Simulation summary

[r2SCAN meta-GGA] BaPbO2 [P4/mmm, #123]: energy of formation = -1.91 eV/atom
[r²SCAN+rVV10] NiPdCu4Zn6 [I4/mmm]: density of states within about 0.4 eV of the Fermi level = 0.311 states/eV per atom
[OFR2] Pb3SnZn2Te6 [P3m1, #156]: density of states within about 0.4 eV of the Fermi level = 0.189 states/eV per atom
[HSE06 hybrid DFT] CaMg2S3 [C2/c, #15]: density = 2.635 g/cm³, mean distance to the nearest neighbour = 2.607 Å, lattice constant a = 6.566 Å, lattice constant b = 11.45 Å, lattice constant c = 6.555 Å, β of the conventional cell = 109.0 °
[SevenNet-l3i5 (machine-learned potential)] AgCu2HfSe4 [I-42m, #121]: elastic constant C44 = 17.27 GPa, Poisson's ratio (Hill average) = 0.392, longitudinal speed of sound in a polycrystal = 3.413 km/s, transverse speed of sound in a polycrystal = 1.436 km/s, elastic Debye temperature = 166.1 K
[PET-OMat-S (machine-learned potential)] Sc3Ag3VTe8 [R-3m, #166]: elastic constant C44 = 6.79 GPa, Poisson's ratio (Hill average) = 0.391, longitudinal speed of sound in a polycrystal = 3.073 km/s, transverse speed of sound in a polycrystal = 1.302 km/s, elastic Debye temperature = 144.4 K
[DFT (PBEsol)] Re4FeAl5 [P4/mmm]: density of states within about 0.2 eV of the Fermi level = 1.058 states/eV per atom
[HSE06 hybrid DFT] Na2SiN2 [C2/m], on the lattice of Na2CN2: calculated band gap = 2.13 eV
[HSE06 hybrid DFT] carborundum [P3m1, #156]: volume = 10.3 Å³/atom; vs observed: SiC (R3m): volume = 10.36 Å³/atom (diffraction)
[LAK] Ge2SeS3 [Pmc21] (remark: doubtful: so small a gap may close between the k-points): median energy of the optical transitions = 3.889 eV
[HSE06+D3] face-centered cubic argon: volume = 42.6 Å³/atom
[MACE-MPA-0 (machine-learned potential)] GeSnO4 [C2]: volume = 20.1 Å³/atom
[r2SCAN meta-GGA] La2HfScGa4 [P4/mmm]: density = 7.297 g/cm³, mean distance to the nearest neighbour = 2.957 Å, lattice constant a = 5.034 Å, lattice constant c = 7.006 Å, mean distance from the Hf site to its 8 nearest neighbours = 2.888 Å
[DFT (PBEsol)] NiFe [P4/nmm, #129]: density = 8.875 g/cm³, mean distance to the nearest neighbour = 2.442 Å, lattice constant a = 2.442 Å, lattice constant c = 7.185 Å, mean distance from the Ni site to its 8 nearest neighbours = 2.456 Å; vs observed: NiFe (tetrataenite, P4/mmm): density = 8.275 g/cm³ (calculated from cell)
[optPBE-vdW] Mg6Rh8ZnCd [Cmmm, #65] (remark: doubtful: it includes the strain energy of another functional's geometry): energy of formation = -0.42 eV/atom
[DFT-LDA] Co2AgSn4 [R-3m]: density of states within about 0.2 eV of the Fermi level = 0.504 states/eV per atom
[DFT (PBEsol)] Be8CoIrAl2 [P-4m2] (remark: doubtful): mean electron mass = 0.38 m_e
[r²SCANh] SrCaO2 [R-3m, #166], +1% biaxial strain parallel to (0001): calculated band gap = 4.70 eV
[SevenNet-l3i5 (machine-learned potential)] CaYSe2 [R-3m, #166]: volume = 25.1 Å³/atom
[MS0] YRh4Si6 [I-42m, #121]: energy of formation = -0.60 eV/atom
[HSE06 hybrid DFT] Ta4IrAg3 [Pmmm, #47]: density of states within about 0.2 eV of the Fermi level = 0.589 states/eV per atom
[r²SCAN-L] Ba3ZrTi2O9 [Amm2, #38], at 3 gigapascals: mean electron mass = 0.69 m_e
[DFT (PBEsol)] LiH3NBr [P21, #4]: energy of formation = -0.87 eV/atom
[HISS+SOC] C4H20B4I2N2O6 [P-1, #2], at 3 gigapascals: calculated smallest direct gap = 4.576 eV